DFT results

orthorhombic Mg5 O6 Zn1 (010) (Cmmm), 19.0-Å-thick slab by PBE+D3(BJ) -> VBM depth below vacuum 4.1 eV
Sc2SeTe2, neutral Te-on-Se antisite in a sheet, 35-atom cell by DFT (PBE) -> VBM depth below vacuum 5.3 eV
orthorhombic Br1 Cr1 S1 (Pmmn), isolated sheet, 2-layer stack by rev-vdW-DF2 -> VBM depth below vacuum 5.9 eV
CdIn2Se4 (I-42m), (101) surface, 5.2 Å film by DFT (PBEsol) -> VBM depth below vacuum 6.2 eV
Hf2SnS6 (C2/m), sheet, 2 layers by rev-vdW-DF2 -> VBM depth below vacuum 6.7 eV
trirutile Fe₂TeO₆ (001), 17.9-Å-thick slab by DFT (PBE) (remark: not the ground state) -> VBM depth below vacuum 5.5 eV
thortveitite-type Cd₂As₂O₇ (110), 16.7-Å-thick slab by HSE06@PBE -> VBM depth below vacuum 8.6 eV
Mo3 S4 Te2, neutral sulfur vacancy defect (site 1 of 4) in a sheet, 27 atoms per supercell by HSE06 hybrid DFT (remark: doubtful) -> VBM depth below vacuum 5.1 eV
tetragonal O2 Si1 (100) (I4₁/amd), 5.3-Å-thick slab by r2SCAN meta-GGA -> VBM depth below vacuum 7.1 eV; vs measured: O2 Si1 (amorphous): ionisation energy = 9.4 eV
rhombohedral Ga1 Se1 Te1 Tl1 (R3m), isolated sheet, number of layers: 1 by PBE+D3(BJ) (remark: doubtful) -> VBM depth below vacuum 6.1 eV
S1 Se1 Zr1, isolated sheet by DFT (PBEsol) (remark: doubtful) -> VBM depth below vacuum 5.7 eV
zinc-blende InP (110) (F4̄3m), 10.3-Å-thick slab by DFT-LDA -> VBM depth below vacuum 5.3 eV; vs measured: ionisation energy = 5.85 eV ((110) face, photoemission)
trigonal Be1 Mg1 O2 (112̄0) (P3m1), 13.5-Å-thick slab by DFT (PBE) -> VBM depth below vacuum 5.2 eV
trigonal Cd1 N1 Sb1 Si1 (112̄0) (P3m1), 7.8-Å-thick slab by DFT (PBEsol) -> VBM depth below vacuum 4.9 eV
rhombohedral Al1 As1 In1 P1 (112̄0) (R3m), 6.2-Å-thick slab by DFT (PBE) -> VBM depth below vacuum 5.3 eV
orthorhombic B1 N1 (Fmm2), isolated sheet, 3-layer stack by rev-vdW-DF2 -> VBM depth below vacuum 5.9 eV
monoclinic In2 S1 Te2 (010) (Cm), 8.5-Å-thick slab by DFT (PBEsol) -> VBM depth below vacuum 5.5 eV
orthorhombic Al1 Au1 Se2 (Pmn2₁), isolated sheet, 3-layer stack by PBE+D3 (remark: doubtful) -> VBM depth below vacuum 5.2 eV
monoclinic Mo2 S1 Te3 (Cm), isolated sheet, number of layers: 1 by DFT-LDA (remark: doubtful) -> VBM depth below vacuum 5.0 eV
tetragonal Bi2 O2 Te1 (101) (I4/mmm), 11.4-Å-thick slab by DFT (PBEsol) -> VBM depth below vacuum 4.0 eV
Mo1 S4 W1, isolated sheet by DFT (PBEsol) -> VBM depth below vacuum 5.9 eV
β-Ga2O3 (C2/m), (100) surface, 18.2 Å film by DFT-LDA -> VBM depth below vacuum 7.5 eV
tetragonal Bi1 Cu1 O1 Se1 (100) (P4/nmm), 7.9-Å-thick slab by RPBE -> VBM depth below vacuum 4.1 eV
tetragonal Cr1 Mg1 O4 (110) (I4₁/amd), 4.7-Å-thick slab by AM05 (remark: doubtful) -> VBM depth below vacuum 7.4 eV